B4 Ti3 Zr1 in Pmm2, orthorhombic was studied in PET-OMat-S (machine-learned potential) (remark: without LO-TO splitting), where its top zone-centre optical mode equals 785 cm⁻¹. Within DFT (LDA), Al1 Ga1 Se2 in Cm, monoclinic (remark: without LO-TO splitting) is found to have a top zone-centre optical mode of 413 cm⁻¹. Within PET-OMAD-S (machine-learned potential), P2 Si1 Zr1 in Pm, monoclinic (remark: without LO-TO splitting) is found to have a top zone-centre optical mode of 493 cm⁻¹. Within PET-OMat-S (machine-learned potential), Al3 Co2 Cu1 in Cmmm, orthorhombic (remark: without LO-TO splitting) is found to have a top zone-centre optical mode of 346 cm⁻¹. Within DFT-HSE06, WC-type ruthenium monoboride ((11-20) in-plane biaxial strain of +2.4%) (remark: without LO-TO splitting) is found to have a top zone-centre optical mode of 507 cm⁻¹. SiSn in P-6m2 was studied in GFN1-xTB (tight binding) (remark: without LO-TO splitting), where its top zone-centre optical mode equals 476 cm⁻¹. Pd2 Sr1 Zr1 in P4/mmm, tetragonal was studied in DFT-r2SCAN (remark: without LO-TO splitting), where its top zone-centre optical mode equals 178 cm⁻¹. cinnabar (mercuric sulfide) in P3_221, trigonal was studied in rVV10 (remark: without LO-TO splitting), where its top zone-centre optical mode equals 309 cm⁻¹. In the lab, it shows a highest zone-centre phonon of 347.6 cm⁻¹ (cinnabar, powder, Raman spectroscopy). PtTe2 in P-3m1 was studied in PET-MAD-S 1.6 (machine-learned potential) (remark: without LO-TO splitting), where its top zone-centre optical mode equals 161 cm⁻¹. Within PET-MAD-S 1.6 (machine-learned potential), Cs1 H2 I4 K1 in I422, tetragonal (remark: without LO-TO splitting) is found to have a top zone-centre optical mode of 839 cm⁻¹. Within DFT-r2SCAN, TiMoGe2Si2 in Amm2 (+2% uniaxial strain along [001]) (remark: without LO-TO splitting) is found to have a top zone-centre optical mode of 336 cm⁻¹. cinnabar-type mercury(II) oxide was studied in SevenNet-0+D3(BJ) (machine-learned potential) (remark: without LO-TO splitting), where its top zone-centre optical mode equals 535 cm⁻¹.